DFT results

At the MACE-MPA-0 (machine-learned potential) level, a perovskite SmScO$_3$(100) slab (8.6 Å film) shows a surface energy per unit area of 1.14 J/m².
According to GGA-PBEsol, a neutral O monovacancy (site 1 of 3) in Ca$_{2}$CoO$_{6}$W (space group P2$_{1}$/c) (40-atom cell, from the pure elements) has a defect formation enthalpy ΔH$_f$ of 4.42 eV.
At the r²SCAN level, Ba$_4$CuAu$_3$As$_4$ (space group Imm2, No. 44) shows a mean atomic volume of 27.0 Å³ per atom.
According to HSE06, Hg substituting for Ga in MnGaGe (space group P4/nmm) (1 in 8) has a substitutional energy of 0.40 eV.
At the r2SCAN+SOC level, a Ti$_2$Ru$_3$Ga(101) slab (space group P4/mmm, No. 123) (11.5 Å film) (remark: doubtful: it includes the strain energy of another functional's geometry) shows a surface energy per unit area of 2.90 J/m².
At the r2SCAN+rVV10 level, MgV2O4 (space group P3m1) shows an electronic density of states near the Fermi level (within about 0.4 eV) of 0.386 states/eV per atom, a spin polarization P close to the Fermi level of 99.77 % and a largest on-site spin moment of 1.706 μB. In the lab, MgV2O4 (tetragonally distorted spinel, I-4m2) shows an ordered moment of 0.47 μB (for V, neutron diffraction).
At the r²SCAN level, the (110) surface of SrLaAgIn (space group F-43m) (11.0 Å film) shows a nearest-neighbor distance averaged over all atoms of 3.194 Å, a distance between the top and bottom atomic planes of the slab of 9.070 Å and a minimum nearest-neighbour distance of 3.132 Å.
At the HSE06 level, a VMo$_4$GeSi$_2$(101) slab (space group I4/mcm, No. 140) (10.8 Å film) (remark: doubtful: it includes the strain energy of another functional's geometry) shows a surface energy per unit area of 2.36 J/m².
At the HSE06 level, EuGa$_2$Al$_2$ (space group I4/mmm, No. 139) shows a magnetization M of 1.41 μB/atom. In experiments on EuGa2Al2 (I4/mmm), the saturation moment per atom is 1.4 μB (tetragonal ordered BaAl4-type, Al on 4d and Ga on 4e, single crystal, 1.8 K, magnetisation isotherms up to 7 T).
According to GGA-PBEsol, Ni$_6$AuZn$_5$ (space group P2/m, No. 10) (remark: without LO-TO splitting) has a highest Γ-point phonon frequency of 276 cm-1.
According to r²SCAN, Li2MnI5 (space group Cm) has a calculated largest E$_g$ near the Fermi energy of 1.110 eV and a calculated E$_{LUMO}$ − E$_{HOMO}$ of 0.136 eV.
According to HSE06, BeZn3SeS3 (space group R3m) has a formation enthalpy of -0.96 eV per atom.